Task: estimate the r²SCAN+rVV10 result for AuLaSrSeS2 in Cmcm, orthorhombic.
Answer: band gap pressure coefficient 33.4 meV/GPa, calculated band gap volume deformation potential -1.64 eV, calculated rate of change of the minimum vertical gap with the natural logarithm of volume -1.64 eV and B 49.1 GPa

Q: What does r²SCAN+U give for CoMgAg2F6 in P21/c, monoclinic?
A: The band gap pressure coefficient is -2.9 meV/GPa, the calculated band gap volume deformation potential is 0.27 eV, the calculated rate of change of the minimum vertical gap with the natural logarithm of volume is 0.23 eV, the d ln M/d ln V is -0.01 and the B is 96.1 GPa.

Q: What does r2SCAN meta-GGA give for CaBiO(CO3)F in Pcca?
A: The band gap pressure coefficient is 103 meV/GPa, the calculated band gap volume deformation potential is -9.87 eV, the calculated rate of change of the minimum vertical gap with the natural logarithm of volume is -9.87 eV and the B is 96.1 GPa.

Task: estimate the r2SCAN meta-GGA result for ZnAl2GeN4 in I-42m.
Answer: band gap pressure coefficient 36.6 meV/GPa, calculated band gap volume deformation potential -7.33 eV, calculated rate of change of the minimum vertical gap with the natural logarithm of volume -7.33 eV and B 200 GPa

Task: estimate the r²SCAN+rVV10 result for Sr2MgBiSb in Cmc21.
Answer: band gap pressure coefficient -85.9 meV/GPa, calculated band gap volume deformation potential 2.73 eV, calculated rate of change of the minimum vertical gap with the natural logarithm of volume 3.03 eV and B 31.7 GPa

Task: estimate the r²SCAN+U result for SrNi2F8 in C2.
Answer: band gap pressure coefficient -58.9 meV/GPa, calculated band gap volume deformation potential 2.84 eV, calculated rate of change of the minimum vertical gap with the natural logarithm of volume 3.09 eV, d ln M/d ln V 0.04 and B 48.2 GPa

Task: estimate the r²SCAN+rVV10 result for MgAgRbSe2 in Cmme, orthorhombic.
Answer: band gap pressure coefficient 51.9 meV/GPa, calculated band gap volume deformation potential -1.21 eV, calculated rate of change of the minimum vertical gap with the natural logarithm of volume -1.21 eV and B 23.4 GPa

Task: estimate the r2SCAN meta-GGA result for AuCuY2O4 in P-6m2, hexagonal.
Answer: band gap pressure coefficient 0.5 meV/GPa, calculated band gap volume deformation potential -0.06 eV, calculated rate of change of the minimum vertical gap with the natural logarithm of volume 0.04 eV and B 122 GPa

Q: What does r²SCAN+U give for Sr3MnSn2O9 in P-3m1?
A: The band gap pressure coefficient is 48.7 meV/GPa, the calculated band gap volume deformation potential is -8.33 eV, the calculated rate of change of the minimum vertical gap with the natural logarithm of volume is -8.13 eV, the d ln M/d ln V is 0.53 and the B is 171 GPa.

Task: estimate the r2SCAN meta-GGA result for RuGdO3 perovskite.
Answer: band gap pressure coefficient -7.1 meV/GPa, calculated band gap volume deformation potential 1.41 eV, calculated rate of change of the minimum vertical gap with the natural logarithm of volume 1.37 eV, d ln M/d ln V 0.09 and B 197 GPa

Q: What does r²SCAN+rVV10 give for HgMgSe2 in Pmn21, orthorhombic?
A: The band gap pressure coefficient is 41.3 meV/GPa, the calculated band gap volume deformation potential is -2.10 eV, the calculated rate of change of the minimum vertical gap with the natural logarithm of volume is -2.10 eV and the B is 50.8 GPa.

Q: What does r2SCAN meta-GGA give for AlAuTi in F-43m, cubic?
A: The band gap pressure coefficient is 10.4 meV/GPa, the calculated band gap volume deformation potential is -1.36 eV, the calculated rate of change of the minimum vertical gap with the natural logarithm of volume is -0.98 eV and the B is 131 GPa.

Q: What does r2SCAN meta-GGA give for FeNd2BaS5 in I4/mcm, tetragonal (remark: 4f levels left out; 4f moments left out)?
A: The band gap pressure coefficient is 3.7 meV/GPa, the calculated band gap volume deformation potential is -0.25 eV, the calculated rate of change of the minimum vertical gap with the natural logarithm of volume is -0.29 eV, the d ln M/d ln V is 0.02 and the B is 66.7 GPa.

Task: estimate the r2SCAN meta-GGA result for BeKP3O9 in P212121, orthorhombic.
Answer: band gap pressure coefficient 71.4 meV/GPa, calculated band gap volume deformation potential -2.58 eV, calculated rate of change of the minimum vertical gap with the natural logarithm of volume -2.58 eV and B 36.2 GPa

Task: estimate the r²SCAN+U result for SnMnLaSrO6 in P1, triclinic.
Answer: band gap pressure coefficient -25.4 meV/GPa, calculated band gap volume deformation potential 3.77 eV, calculated rate of change of the minimum vertical gap with the natural logarithm of volume 2.76 eV, d ln M/d ln V 0.22 and B 149 GPa

Q: What does r²SCAN+U give for V2MnO5 in Cmcm, orthorhombic?
A: The band gap pressure coefficient is -13.2 meV/GPa, the calculated band gap volume deformation potential is 2.18 eV, the calculated rate of change of the minimum vertical gap with the natural logarithm of volume is 2.25 eV, the d ln M/d ln V is 0.21 and the B is 165 GPa.

Q: What does r²SCAN+U give for cubic Cr3B7O13Cl boracite?
A: The band gap pressure coefficient is 19.1 meV/GPa, the calculated band gap volume deformation potential is -3.27 eV, the calculated rate of change of the minimum vertical gap with the natural logarithm of volume is -3.36 eV, the d ln M/d ln V is 0.08 and the B is 171 GPa.

Task: estimate the r2SCAN meta-GGA result for Sr6Cu3N5 in P42mc.
Answer: band gap pressure coefficient 12.3 meV/GPa, calculated band gap volume deformation potential -0.82 eV, calculated rate of change of the minimum vertical gap with the natural logarithm of volume -0.99 eV and B 66.9 GPa

Q: What does r2SCAN meta-GGA give for ScCuSrS3 in Cmcm, orthorhombic?
A: The band gap pressure coefficient is -11.4 meV/GPa, the calculated band gap volume deformation potential is 0.75 eV, the calculated rate of change of the minimum vertical gap with the natural logarithm of volume is -0.10 eV and the B is 66.3 GPa.

Task: estimate the r2SCAN meta-GGA result for Cs2Zn(SO4)2·6H2O Tutton's salt.
Answer: band gap pressure coefficient 173 meV/GPa, calculated band gap volume deformation potential -4.65 eV, calculated rate of change of the minimum vertical gap with the natural logarithm of volume -4.69 eV and B 26.9 GPa

Q: What does r2SCAN meta-GGA give for ZnO in P42/mnm, tetragonal?
A: The band gap pressure coefficient is 12.9 meV/GPa, the calculated band gap volume deformation potential is -1.71 eV, the calculated rate of change of the minimum vertical gap with the natural logarithm of volume is -1.71 eV and the B is 133 GPa.
Experiment gives ZnO (P63mc) a pressure slope of the gap of 23.5 meV/GPa. Experiment gives ZnO (wurtzite (B4), P63mc) a bulk modulus of 144 GPa (ultrasonic pulse technique).

Task: estimate the r2SCAN meta-GGA result for CaZnGeO4 in Cmcm.
Answer: band gap pressure coefficient 28.1 meV/GPa, calculated band gap volume deformation potential -3.34 eV, calculated rate of change of the minimum vertical gap with the natural logarithm of volume -3.34 eV and B 119 GPa

Q: What does r²SCAN+U give for NiGeSbO6 in P-31c, trigonal?
A: The band gap pressure coefficient is -20.0 meV/GPa, the calculated band gap volume deformation potential is 2.97 eV, the calculated rate of change of the minimum vertical gap with the natural logarithm of volume is 3.14 eV, the d ln M/d ln V is 0.25 and the B is 149 GPa.

Task: estimate the r²SCAN+U result for SrMn3(CO3)4 in R32.
Answer: band gap pressure coefficient -30.8 meV/GPa, calculated band gap volume deformation potential 2.92 eV, calculated rate of change of the minimum vertical gap with the natural logarithm of volume 3.49 eV, d ln M/d ln V 0.04 and B 94.8 GPa

Q: What does r²SCAN+rVV10 give for GaInCuAgSe4 in I-4, tetragonal?
A: The band gap pressure coefficient is 44.2 meV/GPa, the calculated band gap volume deformation potential is -2.79 eV, the calculated rate of change of the minimum vertical gap with the natural logarithm of volume is -2.79 eV and the B is 63.1 GPa.

Task: estimate the r²SCAN+rVV10 result for DyK3As2S8 in C2/c, monoclinic (remark: 4f levels left out).
Answer: band gap pressure coefficient -56.3 meV/GPa, calculated band gap volume deformation potential 1.04 eV, calculated rate of change of the minimum vertical gap with the natural logarithm of volume 1.11 eV and B 18.4 GPa

Task: estimate the r2SCAN meta-GGA result for Zn4B6O12Se in I-43m.
Answer: band gap pressure coefficient 37.8 meV/GPa, calculated band gap volume deformation potential -7.21 eV, calculated rate of change of the minimum vertical gap with the natural logarithm of volume -7.21 eV and B 191 GPa

Q: What does r²SCAN+U give for MoYSr2O6 in C2/m, monoclinic?
A: The band gap pressure coefficient is -7.1 meV/GPa, the calculated band gap volume deformation potential is 1.04 eV, the calculated rate of change of the minimum vertical gap with the natural logarithm of volume is 0.78 eV, the d ln M/d ln V is 0.33 and the B is 146 GPa.

Q: What does r²SCAN+U give for CrMnLiO4 in Imma, orthorhombic?
A: The band gap pressure coefficient is 2.7 meV/GPa, the calculated band gap volume deformation potential is -0.39 eV, the calculated rate of change of the minimum vertical gap with the natural logarithm of volume is -0.46 eV, the d ln M/d ln V is 0.34 and the B is 141 GPa.

Task: estimate the r²SCAN+rVV10 result for YRbGeS4 in P21/m, monoclinic.
Answer: band gap pressure coefficient -21.1 meV/GPa, calculated band gap volume deformation potential 0.58 eV, calculated rate of change of the minimum vertical gap with the natural logarithm of volume -0.84 eV and B 27.3 GPa

Q: What does r2SCAN meta-GGA give for Nd2MgSnO6 in P21/c (remark: 4f levels left out)?
A: The band gap pressure coefficient is 56.3 meV/GPa, the calculated band gap volume deformation potential is -8.81 eV, the calculated rate of change of the minimum vertical gap with the natural logarithm of volume is -9.34 eV and the B is 157 GPa.

Q: What does r2SCAN meta-GGA give for GaNiDy3S7 in P63, hexagonal (remark: 4f levels left out; 4f moments left out)?
A: The band gap pressure coefficient is -25.8 meV/GPa, the calculated band gap volume deformation potential is 1.78 eV, the calculated rate of change of the minimum vertical gap with the natural logarithm of volume is 1.36 eV, the d ln M/d ln V is 0.11 and the B is 68.9 GPa.